Computed values

[r²SCAN] Ba2EuS6 [C2]: calculated smallest direct gap = 0.44 eV
[r²SCAN] Ce3Nd2O9 [I-4m2] (remark: 4f levels left out): calculated smallest direct gap = 2.33 eV
[HSE] hexagonal Ba4O3Cl2 [P-62m]: calculated smallest direct gap = 2.91 eV
[HSE] monoclinic Li2GeSiO5 [Cm]: calculated smallest direct gap = 5.52 eV
[r²SCAN] orthorhombic BaTeO3 (barium tellurite) [Pnma]: calculated smallest direct gap = 3.99 eV [observed: BaTeO3 (P21/m): smallest direct gap = 3.8 eV (powder, diffuse reflectance)]
[HSE] SrCaNCl [R3m]: calculated smallest direct gap = 3.18 eV
[HSE] hexagonal Ba3SnO [P63/m]: calculated smallest direct gap = 0.78 eV, mass per unit volume = 5.47 g/cm^3, decomposition energy ΔE_d (compound minus competing phases) = 28 meV per atom
[HSE] triclinic ordered K0.25Na1.75BeI4 [P-1]: calculated smallest direct gap = 5.03 eV, calculated band gap with SOC = 4.69 eV
[HSE] Ba2InTaO6 [Fm-3m]: calculated smallest direct gap = 5.97 eV, calculated band gap with SOC = 5.88 eV, mass per unit volume = 7.77 g/cm^3, decomposition energy ΔE_d (compound minus competing phases) = -65 meV per atom
[HSE] monoclinic AlReO4 [C2/m]: calculated smallest direct gap = 1.07 eV
[HSE] orthorhombic BiRhS [Pca21]: calculated smallest direct gap = 1.06 eV
[HSE] hexagonal ordered CsZnAs0.5P0.5 [P-6m2]: calculated smallest direct gap = 1.20 eV
[HSE] tetragonal KSn2I4Br [I4/mcm]: calculated smallest direct gap = 2.43 eV
[HSE] Ca3Ga2N4 [C2/c]: calculated smallest direct gap = 3.18 eV
[HSE] monoclinic Ca3N2 (calcium nitride) [C2/m]: calculated smallest direct gap = 2.48 eV [observed: Ca3N2 (α, anti-bixbyite, Ia-3): band gap = 1.55 eV]
[r²SCAN+rVV10] tetragonal CdGaAlTe4 [I-4]: calculated smallest direct gap = 1.74 eV
[HSE] orthorhombic RbAu (rubidium auride) [P212121]: calculated smallest direct gap = 0.85 eV
[HSE] Si2HI [P3m1]: calculated smallest direct gap = 2.00 eV, calculated band gap with SOC = 1.56 eV
[HSE] VMoO5(OH) [P1]: calculated smallest direct gap = 2.90 eV
[r²SCAN] orthorhombic CsMo2SbO8 [Pccm]: calculated smallest direct gap = 1.74 eV
[HSE] tetragonal NaCdAs [P4/nmm]: calculated smallest direct gap = 0.47 eV
[HSE] monoclinic Rb2KLuF6: calculated smallest direct gap = 8.47 eV
[HSE] Ga3AsP2 [P3m1]: calculated smallest direct gap = 2.13 eV
[HSE] hexagonal ScTaN2 [P63/mmc]: calculated smallest direct gap = 0.33 eV